When GaAlAsSb (space group R3m, no. 160) is calculated with r2SCAN+rVV10 (remark: without LO-TO splitting), the ω_max(Γ) is 328 cm⁻¹. When Ru4GeSi (space group P-6m2, no. 187) is calculated with MACE-MPA-0 (machine-learned potential) (remark: without LO-TO splitting), the ω_max(Γ) is 309 cm⁻¹. Experiment gives unstrained GaN (P63mc) a highest zone-centre phonon of 692 cm⁻¹ (300 K, inelastic x-ray scattering). We ran DFT (r2SCAN) on wurtzite GaN (space group P63mc) (+2% biaxial strain in the (0001) plane) (remark: without LO-TO splitting) and found that its ω_max(Γ) is 681 cm⁻¹. We ran PET-MAD-S 1.6 (machine-learned potential) on TiPt3Si4 (space group Pm, no. 6) (remark: without LO-TO splitting) and found that its ω_max(Γ) is 395 cm⁻¹. When Pb2SbBr (space group P3m1) (on the lattice of Pb2SbI) is calculated with DFT (PBEsol) (remark: without LO-TO splitting), the ω_max(Γ) is 117 cm⁻¹. We ran DFT (PBEsol) on InAl3SbAs3 (space group Cm, no. 8) (remark: without LO-TO splitting) and found that its ω_max(Γ) is 354 cm⁻¹. When Al3AsSb2 (space group Imm2, no. 44) is calculated with PET-MAD-S 1.6 (machine-learned potential) (remark: without LO-TO splitting), the ω_max(Γ) is 337 cm⁻¹. We ran SevenNet-l3i5 (machine-learned potential) on ScPb2TaSe6 (space group Fm-3m, no. 225) (remark: without LO-TO splitting) and found that its ω_max(Γ) is 282 cm⁻¹. When unstrained Cu2O (cuprite, Pn-3m) is measured, the highest zone-centre phonon is 605 cm⁻¹ (single crystal, infrared reflectance with Kramers-Kronig transformation). When Cu2O (space group Pn-3m) (+3% uniaxial strain along [111]) is calculated with PBE+U (remark: without LO-TO splitting), the ω_max(Γ) is 596 cm⁻¹. When Ni4Al3Pt (space group Im-3m, no. 229) is calculated with DFT (PBEsol) (remark: without LO-TO splitting), the ω_max(Γ) is 340 cm⁻¹. When Hf2SSe3 (space group P3m1, no. 156) (biaxially strained by +1% in the (0001) plane) is calculated with PBE+D3(BJ) (remark: without LO-TO splitting), the ω_max(Γ) is 296 cm⁻¹. When a sheet of C (+1% uniaxial strain in its plane, at right angles to a shortest lattice vector) is calculated with LCBOP (force field) (remark: without LO-TO splitting), the ω_max(Γ) is 1510 cm⁻¹. We ran DFT (PBEsol) on PtMg2 (space group Fm-3m) (remark: without LO-TO splitting) and found that its ω_max(Γ) is 279 cm⁻¹. We ran PET-MAD-S 1.6 (machine-learned potential) on Ge2BiSb3Se8 (space group C222, no. 21) (remark: without LO-TO splitting) and found that its ω_max(Γ) is 177 cm⁻¹. Measurements on Ge (P63/mmc) find a highest zone-centre phonon of 299 cm⁻¹ (4-layer polytype, powder, Raman). We ran GFN1-xTB (tight binding) on hexagonal-diamond germanium (space group P63/mmc, no. 194) (remark: without LO-TO splitting) and found that its ω_max(Γ) is 230 cm⁻¹. We ran DFT (PBEsol) on AuAgI2 (space group R3m, no. 160) (remark: without LO-TO splitting) and found that its ω_max(Γ) is 125 cm⁻¹. When Mg4SnSiO8 (space group P3m1, no. 156) (lattice parameters set to Mg4GeSiO8 values) is calculated with DFT (PBEsol) (remark: without LO-TO splitting), the ω_max(Γ) is 951 cm⁻¹. As measured, unstrained Sb (rhombohedral beta-phase (grey arsenic type), R-3m) has a highest zone-centre phonon of 149.2 cm⁻¹ (Raman spectroscopy). We ran SevenNet-l3i5 (machine-learned potential) on rhombohedral antimony (space group R-3m, no. 166) ([1-100] axis strained uniaxially by -2.25%) (remark: without LO-TO splitting) and found that its ω_max(Γ) is 151 cm⁻¹. When AuScZn2 (space group Fm-3m, no. 225) (lattice parameters set to AuAgZn2 values) is calculated with revPBE (remark: without LO-TO splitting), the ω_max(Γ) is 259 cm⁻¹. We ran Stillinger-Weber (force field) on HgZnSe2 (space group P63mc) (remark: without LO-TO splitting) and found that its ω_max(Γ) is 317 cm⁻¹. We ran SevenNet-l3i5 (machine-learned potential) on Ta2TiCN2 (space group Cm, no. 8) (remark: without LO-TO splitting) and found that its ω_max(Γ) is 724 cm⁻¹. In the lab, unstrained BaTiO3 (P4mm) shows a highest zone-centre phonon of 515 cm⁻¹ (single crystal, Raman). When tetragonal BTO (+1% axial strain along [001] at fixed cross-section) is calculated with MACE-MPA-0 (machine-learned potential) (remark: without LO-TO splitting), the ω_max(Γ) is 570 cm⁻¹. Measurements on Si0.75Ge0.25 (diamond-type random alloy, Fd-3m) find a highest zone-centre phonon of 502 cm⁻¹ (film, 300 K, Raman scattering). When GeSi3 (space group C2/m, no. 12) is calculated with Tersoff (force field) (remark: without LO-TO splitting), the ω_max(Γ) is 529 cm⁻¹. When a 2D sheet of WMoSe4 (uniaxial strain of +1.6% parallel to the shortest primitive vector) is calculated with PET-OMat-S (machine-learned potential) (remark: without LO-TO splitting), the ω_max(Γ) is 330 cm⁻¹. When D022 niobium trialuminide is calculated with PET-OMAD-S (machine-learned potential) (remark: without LO-TO splitting), the ω_max(Γ) is 337 cm⁻¹. When unstrained NbP (I41md) is measured, the highest zone-centre phonon is 391 cm⁻¹ (single crystal, Raman at room temperature). We ran PET-MAD-S 1.6 (machine-learned potential) on niobium phosphide (space group I41md, no. 109) (biaxially strained by +1% in the (100) plane) (remark: without LO-TO splitting) and found that its ω_max(Γ) is 353 cm⁻¹. We ran DFT (PBE) on TiSi (space group Cmmm) (-1.2% uniaxial strain along [001]) (remark: without LO-TO splitting) and found that its ω_max(Γ) is 360 cm⁻¹. When Mg6S3SeTe2 (space group P3m1, no. 156) is calculated with PET-OMat-S (machine-learned potential) (remark: without LO-TO splitting), the ω_max(Γ) is 375 cm⁻¹. We ran DFT (PBEsol) on ThPt2Si2 (space group I4/mmm, no. 139) (biaxially strained by -1.2% in the (100) plane) (remark: without LO-TO splitting) and found that its ω_max(Γ) is 447 cm⁻¹. When LiCl (Fm-3m) is measured, the highest zone-centre phonon is 201 cm⁻¹ (film, far-infrared transmission). When rocksalt lithium chloride ([111] axis strained uniaxially by +1%) is calculated with DFT (PBE) (remark: without LO-TO splitting), the ω_max(Γ) is 174 cm⁻¹. We ran PET-OMat-S (machine-learned potential) on Nb4Te3 (space group R-3m, no. 166) (remark: without LO-TO splitting) and found that its ω_max(Γ) is 220 cm⁻¹. When NbMo2 (space group P-3m1, no. 164) ([1-100]–[0001] shear strain: +1.5%) is calculated with PET-OMat-S (machine-learned potential) (remark: without LO-TO splitting), the ω_max(Γ) is 232 cm⁻¹.